Within HSE12s, the (010) facet of BaCu2P4 (Fddd) (film 5.0 angstroms in thickness) is found to have a computed smallest direct gap of 0.578 eV.
The (010) surface of MgBeCd2Te4 (Cm) (11.0 Å film) was studied in MS1, where its computed smallest direct gap equals 2.102 eV.
Hf5S6Se4 (C2/m) was studied in HSE06+D3(BJ), where its computed smallest direct gap equals 1.641 eV and its hole mass (harmonic mean over directions) equals 0.319 m_e.
Within HISS+SOC, BaScCuTe3 (P2_1/m) is found to have a computed smallest direct gap of 0.961 eV and a hole mass (harmonic mean over directions) of 0.353 m_e.
Within HISS, the (11-20) facet of ordered Mg0.25Cd0.75Se0.75Te0.25 (P3m1) (film 10.9 angstroms in thickness) is found to have a computed smallest direct gap of 2.464 eV.
The (101) facet of LaAuO (P4/nmm) (film 7.0 angstroms in thickness) was studied in HSE12s, where its computed smallest direct gap equals 1.067 eV.
The (010) facet of YHOS (P2_1/m) (film 3.9 angstroms in thickness) was studied in HSE06, where its computed smallest direct gap equals 4.255 eV.
A free-standing 2D crystal of HfSn2PtSe8 (Cm) (2 monolayers) was studied in HSE06+D3, where its computed smallest direct gap equals 1.777 eV.
A (100) thin film of MgBiS2Br (thickness: approx. 13 Å, indexing: ordered cell) was studied in r2SCAN, where its computed smallest direct gap equals 1.632 eV.
Within HSE06, the (010) facet of ordered Cd0.6Hg0.4S0.2Te0.8 (P1) (film 6.7 angstroms in thickness) is found to have a computed smallest direct gap of 1.941 eV.
As measured, bulk SrTe (Fm-3m) has a smallest direct gap of 3.6 eV (optical spectroscopy). The (10-10) surface of SrTe (P63/mmc) (15.9 Å film) was studied in LDA, where its computed smallest direct gap equals 1.734 eV.
KBiSSe (R3m) was studied in HSE06, where its computed smallest direct gap equals 2.334 eV.